Computed values

1. UAsN (P4/nmm): r²SCAN+rVV10 largest atomic magnetic moment 1.44 Bohr magnetons, saturation magnetization 0.44 T, absolute spin polarisation at the Fermi level 72 %
2. MoFeCl4 (#112): r²SCAN+U+rVV10 largest atomic magnetic moment 3.52 Bohr magnetons, saturation magnetization 0.00 T
3. Na3GdO2(O2) (P63/mmc): r²SCAN largest atomic magnetic moment 6.87 Bohr magnetons, saturation magnetization 0.00 T, ferromagnetic stabilization energy relative to the lowest competing magnetic order -5 meV per magnetic atom
4. Os3U3Sb4 (#122): r²SCAN+rVV10 largest atomic magnetic moment 2.01 Bohr magnetons, saturation magnetization 0.13 T, absolute spin polarisation at the Fermi level 1 %, ferromagnetic stabilization energy relative to the lowest competing magnetic order -51 meV per magnetic atom
5. MnKS2 (#119): r²SCAN largest atomic magnetic moment 3.71 Bohr magnetons, saturation magnetization 0.50 T, absolute spin polarisation at the Fermi level 100 %, ferromagnetic stabilization energy relative to the lowest competing magnetic order 30 meV per magnetic atom
6. VNi3S4 (#215): r²SCAN largest atomic magnetic moment 0.77 Bohr magnetons, saturation magnetization 0.24 T, absolute spin polarisation at the Fermi level 73 %, ferromagnetic stabilization energy relative to the lowest competing magnetic order 25 meV per magnetic atom
7. WCrCl6 (#149): r²SCAN+U (remark: the magnetic order is undecided) largest atomic magnetic moment 2.82 Bohr magnetons, saturation magnetization 0.34 T, ferromagnetic stabilization energy relative to the lowest competing magnetic order 0.0 meV per magnetic atom
8. Mn2MgP2 (#99): r²SCAN+rVV10 largest atomic magnetic moment 3.44 Bohr magnetons, saturation magnetization 0.00 T, absolute spin polarisation at the Fermi level 0.0 %, ferromagnetic stabilization energy relative to the lowest competing magnetic order -401.3 meV per magnetic atom
9. VSCl3 (#13): r²SCAN+U+rVV10 largest atomic magnetic moment 1.10 Bohr magnetons, saturation magnetization 0.00 T, ferromagnetic stabilization energy relative to the lowest competing magnetic order -45 meV per magnetic atom
10. FeNiSr2O6 (#123): r²SCAN largest atomic magnetic moment 2.88 Bohr magnetons, saturation magnetization 0.43 T, absolute spin polarisation at the Fermi level 8 %, ferromagnetic stabilization energy relative to the lowest competing magnetic order 52 meV per magnetic atom [experimental value: SrFe0.5Ni0.5O3 (alloy, Pm-3m): saturation moment per atom = 0.36 μB (5 K, SQUID magnetometry)]
11. Co2Sr3O5Cl2 (#69): r²SCAN+U largest atomic magnetic moment 2.82 Bohr magnetons, saturation magnetization 0.00 T, ferromagnetic stabilization energy relative to the lowest competing magnetic order -192 meV per magnetic atom
12. MnLa2SiN4 (#82): r²SCAN largest atomic magnetic moment 3.61 Bohr magnetons, saturation magnetization 0.00 T, ferromagnetic stabilization energy relative to the lowest competing magnetic order -93.3 meV per magnetic atom
13. LiPdCrF6 (P-31c): GGA-PBE largest atomic magnetic moment 2.18 Bohr magnetons, saturation magnetization 0.11 T, ferromagnetic stabilization energy relative to the lowest competing magnetic order -130 meV per magnetic atom
14. Mn2CaN2 (#164): r²SCAN largest atomic magnetic moment 3.45 Bohr magnetons, saturation magnetization 0.00 T
15. Be2CoFe3 (#42): r²SCAN largest atomic magnetic moment 2.75 Bohr magnetons, saturation magnetization 1.73 T, absolute spin polarisation at the Fermi level 26 %, ferromagnetic stabilization energy relative to the lowest competing magnetic order 160 meV per magnetic atom
16. BaMnO(PO4) (C2/m): r²SCAN+U largest atomic magnetic moment 3.27 Bohr magnetons, saturation magnetization 0.00 T, ferromagnetic stabilization energy relative to the lowest competing magnetic order -34 meV per magnetic atom
17. Al8Fe3 (#15): r²SCAN largest atomic magnetic moment 0.97 Bohr magnetons, absolute spin polarisation at the Fermi level 0.0 %
18. Fe3NiS6 (#8): r²SCAN largest atomic magnetic moment 3.39 Bohr magnetons, saturation magnetization 0.15 T, absolute spin polarisation at the Fermi level 61 %
19. Mn2BaO3 (#71): r²SCAN+U largest atomic magnetic moment 4.03 Bohr magnetons, saturation magnetization 0.00 T, ferromagnetic stabilization energy relative to the lowest competing magnetic order -79 meV per magnetic atom [experimental value: ordered moment = 4.7 μB (for Mn, roughly, at 3 K, by neutron diffraction, on a powder)]
20. MgNi2Cl6 (Fdd2): GGA-PBE largest atomic magnetic moment 1.48 Bohr magnetons, saturation magnetization 0.00 T, ferromagnetic stabilization energy relative to the lowest competing magnetic order -2 meV per magnetic atom
21. perovskite IrSrO3: GGA-PBE largest atomic magnetic moment 0.11 Bohr magnetons, saturation magnetization 0.04 T, absolute spin polarisation at the Fermi level 8 %, ferromagnetic stabilization energy relative to the lowest competing magnetic order 0.0 meV per magnetic atom
22. Tl2NiVF6 (I4/mmm): GGA-PBE largest atomic magnetic moment 1.82 Bohr magnetons, saturation magnetization 0.00 T, absolute spin polarisation at the Fermi level 0.0 %, ferromagnetic stabilization energy relative to the lowest competing magnetic order -2 meV per magnetic atom
23. MoLiP2O7 (#5): r²SCAN largest atomic magnetic moment 1.71 Bohr magnetons, saturation magnetization 0.00 T, ferromagnetic stabilization energy relative to the lowest competing magnetic order -3.3 meV per magnetic atom
24. inverse tetragonal Heusler SnPtMn2: r²SCAN+rVV10 largest atomic magnetic moment 3.95 Bohr magnetons, saturation magnetization 0.01 T, absolute spin polarisation at the Fermi level 6 %, ferromagnetic stabilization energy relative to the lowest competing magnetic order -97 meV per magnetic atom